Calculated properties

With GGA-PBEsol, we obtain for rutile titanium dioxide (+1% uniaxial strain along [001]) (remark: without LO-TO splitting) a maximum zone-center phonon frequency (no LO-TO splitting) of 792 cm^-1. As measured, unstrained TiO2 (rutile, P42/mnm) has a highest zone-centre phonon of 24.78 THz (B2g mode, Raman scattering).

With PBE+D3(BJ), we obtain for MoReS2Se2 (Cm) (+3% biaxial strain in the (100) plane) an atomic volume of 18.9 Å^3/atom.

Calculations on GaAlSe3 (Cm) with MACE-MPA-0 (machine-learned potential) yield an atomic volume of 23.1 Å^3/atom.

Calculations on Hf4TiCN4 (R3m) (-1.5% biaxial strain in the (10-10) plane) with SevenNet-0 (machine-learned potential) yield an atomic volume of 11.2 Å^3/atom.

Calculations on ordered PbHf0.5Ti0.5O3 (P4/mmm) with HSE (remark: doubtful: the step to a band edge, which was taken from another method's bands, may not hold here) yield a calculated band-gap energy of 3.58 eV.

With GGA-PBEsol, we obtain for CuBi (P63/mmc) (+1.2% uniaxial strain along [1-100]) (remark: without LO-TO splitting) a maximum zone-center phonon frequency (no LO-TO splitting) of 204 cm^-1.

With LDA, we obtain for B2NP (P-6m2) an enthalpy of formation of 0.11 eV/atom.

With MACE-MPA-0+D3(BJ) (machine-learned potential), we obtain for MgH2MoO5 (P-1) (+2% uniaxial strain along [001]) an atomic volume of 12.3 Å^3/atom. As measured, unstrained MgH2MoO5 (P-1) has a volume of 11.79 Å³/atom (diffraction).